DFT results

LDA predicts that CoCu4Al7 (Cmm2) (at 16 GPa) has an average volume per atom of 12.1 Å3/atom. r²SCAN gives CuPtW2Nb4 (No. 166) an average volume per atom of 16.5 Å3/atom. HSE06+D3 gives C6N6O3 (No. 4) an average volume per atom of 13.4 Å3/atom. GGA-PBEsol predicts that Al4NiCo2Ru (No. 123) (+2.4% isotropic strain within the (100) plane) has an average volume per atom of 12.3 Å3/atom. GGA-PBEsol gives TcCaF6 (No. 148) (-1% isotropic strain within the (0001) plane) an average volume per atom of 17.9 Å3/atom. HSE predicts that Cd3MgTe4 (No. 38) has an average volume per atom of 34.9 Å3/atom. r2SCAN+rVV10 predicts that ReTi3Se8 (No. 164) has an average volume per atom of 21.7 Å3/atom. GGA-PBEsol predicts that Sn2AlCo2 (No. 164) (+2% isotropic strain within the (10-10) plane) has an average volume per atom of 16.1 Å3/atom. optB88-vdW gives FeLaSi (No. 129) (-1.5% isotropic strain within the (100) plane) an average volume per atom of 19.5 Å3/atom. GGA-PBEsol gives CoIr2Al4 (C2/m) an average volume per atom of 14.4 Å3/atom. r2SCAN+rVV10 predicts that CoCaGe (No. 129) (pressurized to 6 GPa) has an average volume per atom of 17.1 Å3/atom. MACE-MPA-0 (machine-learned potential) predicts that InZn4Cu5 (No. 123) (uniaxial strain ε = -0.8% along [110]) has an average volume per atom of 13.8 Å3/atom. HSE predicts that VLi3SSe3 (No. 160) has an average volume per atom of 28.8 Å3/atom. r²SCAN predicts that Bi2SbS (No. 166) has an average volume per atom of 28.6 Å3/atom. r²SCAN predicts that Zn2HgCd2Se5 (No. 160) has an average volume per atom of 26.5 Å3/atom. r²SCAN gives B2 PdMn (No. 221) (-2% isotropic strain within the (111) plane) (remark: not the ground state) an average volume per atom of 14.7 Å3/atom. When unstrained PdMn (Pm-3m) is measured, the volume is 15.63 Å³/atom (diffraction).